Calculated properties

We ran r2SCAN+rVV10, from the optical spectrum on La4SnBi2 intermetallic (space group I-42d) and found that its plasma frequency of the Drude term is 1.51 eV.

We ran PBEsol, from the optical spectrum on LaPdSn (space group Pnma) (wavelength: 800, thickness: 10) and found that its plasma frequency of the Drude term is 2.80 eV.

We ran r2SCAN, from the optical spectrum on HfPd intermetallic (space group Cmcm) and found that its plasma frequency of the Drude term is 3.61 eV.

In the lab, PdCrO2 (R-3m) shows a plasma energy of 4.34 eV (single crystal, in the basal plane, 295 K, spectroscopic ellipsometry). We ran r2SCAN, from the optical spectrum on the palladium chromium oxide PdCrO2 (space group R-3m) and found that its plasma frequency of the Drude term is 3.53 eV.